Simulation summary

Ti2Pt (I4/mmm, #139) was studied in r2SCAN meta-GGA, where its crystallographic density Dx equals 10.15 g/cm³, its avg. NN distance rNN equals 2.726 Å, its a-axis length equals 3.148 Å, its cell length c equals 9.607 Å and its average distance from the Pt site to its 8 nearest neighbors equals 2.726 Å.

Within PET-MAD-S 1.6 (machine-learned potential), Ti2MoAu (P4/mmm, #123) is found to have a volume per atom of 16 Å^3/atom.

Within r2SCAN meta-GGA, GeS2 (I-42d, #122) (biaxial ε∥ = -1.2%, (110) plane) is found to have a volume per atom of 24 Å^3/atom. In the lab, unstrained GeS2 (I-42d) shows a volume of 22.88 Å³/atom (diffraction).

VGa2F4 (I4/mmm, #139) was studied in DFT (PBEsol), where its magnetic moment equals 0.3 Bohr magnetons per atom.

BaZrO3 (R-3, #148) was studied in rev-vdW-DF2, where its calculated bandgap equals 4.3 eV. In the lab, BaZrO3 (cubic perovskite, Pm-3m) shows a band gap of 4.8 eV (powder, UV-visible spectroscopy).

Within LAK, GeHfO3 (R3m, #160) is found to have a volume per atom of 14 Å^3/atom.

Within r2SCAN meta-GGA, Ta2O5 (Cmmm) (at 1.5 GPa) (remark: without LO-TO splitting) is found to have a highest Γ-point phonon frequency of 877 cm-1.

Cs3TeO4F (P-43m) was studied in r2SCAN meta-GGA, where its electron band mass equals 0.71 m_0.

Mg2Hg4Se5S (Cm, #8) (biaxial ε∥ = +0.75%, (100) plane) was studied in SevenNet-l3i5 (machine-learned potential), where its volume per atom equals 29 Å^3/atom.

Within DFT (PBEsol), BiSbGeO5 (Cm, #8) (+1.6% [001] uniaxial strain) is found to have an elastic strain energy of 1.179 meV atom⁻¹ and a uniaxial stress (tension positive) of 1.644 GPa.

Within HISS, KAu2P2 (I4/mmm, #139) is found to have a DOS within ~0.2 eV of EF of 0.192 states/eV per atom.

Within HSE12s, HfV3P2 (I4mm, #107) is found to have a volume per atom of 14 Å^3/atom.

Within PET-OMat-S (machine-learned potential), TiRhIr2Al8 (P4/mmm, #123) is found to have a bulk modulus B0 of 109 GPa.

Pt3Rh (Pm-3m, #221) (at p = 6 GPa) was studied in DFT-LDA, where its DOS within ~0.2 eV of EF equals 1.697 states/eV per atom and its mean carrier speed at the Fermi energy equals 3.397 10⁵ m/s.

CsCoS2 (Immm, #71) (-1.2% [001] uniaxial strain) was studied in MACE-MPA-0 (machine-learned potential) (remark: doubtful: it relaxed to a cell whose proportions differ from the given one's by over 8%), where its lowest ω_opt(Γ) (< 0 if imaginary) equals 15.58 cm-1.

PdAl (Pmmn, #59) (in the unit cell of NiAl) was studied in r2SCAN meta-GGA, where its DOS within ~0.2 eV of EF equals 0.341 states/eV per atom and its mean carrier speed at the Fermi energy equals 8.169 10⁵ m/s.

Within r2SCAN meta-GGA, hexagonal GeO2 is found to have a lowest ω_opt(Γ) (< 0 if imaginary) of 121.1 cm-1, an average electronic part of the relative permittivity of 2.949, a mean long-wavelength refractive index of 1.717 and a birefringence Δn (ne − no) of 0.028. Experimentally, GeO2 (P3121) has a refractive index of 1.735 (quartz) and a size of the birefringence of 0.04 (hexagonal). Experimentally, GeO2 (P42/mnm) has an electronic permittivity of 4.4 (along c).

Zr2MoMg (P4/mmm, #123) was studied in r2SCAN meta-GGA, where its phonon resistivity ρph perpendicular to c at T = 300 K equals 38.96 μΩ cm, its c-axis electron-phonon resistivity at 300 K equals 44.90 μΩ cm, its electron-phonon coupling constant λ equals 0.687 and its electron mean free path at 300 K equals 3.551 nm.

Within r2SCAN meta-GGA, InAsSSe3 (P1, #1) is found to have an E_form of -0.3 eV/atom.

HfZrMoIr (F-43m, #216) was studied in r2SCAN+rVV10, where its E_form equals -0.6 eV/atom.

Within r2SCAN meta-GGA, WNi2 (Immm, #71) (biaxial ε∥ = +1%, (001) plane) is found to have a maximum first-shell bond length around nickel of 2.659 Å and a relative change in the (001) interplanar spacing of -0.670 %.

Within DFT (PBEsol), NbMoAl10 (P312, #149) is found to have a second-order elastic constant C33 of 259.7 GPa, a second-order elastic constant C44 of 96.01 GPa, a Poisson's ratio from the Hill-averaged bulk and shear moduli of 0.208, an aggregate compressional wave velocity VP of 7.604 km s⁻¹, a vt (polycrystal) of 4.619 km s⁻¹ and a Debye temperature ΘD from the average sound velocity of 608.5 K.

MgYZn2Ga (I-4m2, #119) was studied in r2SCAN meta-GGA, where its crystallographic density Dx equals 5.444 g/cm³, its avg. NN distance rNN equals 2.628 Å, its a-axis length equals 4.160 Å, its cell length c equals 11.06 Å and its average distance from the Ga site to its 8 nearest neighbors equals 2.776 Å.

Within r2SCAN+D3(BJ), ZrPtS2Se2 (P-3m1) is found to have a volume per atom of 22 Å^3/atom.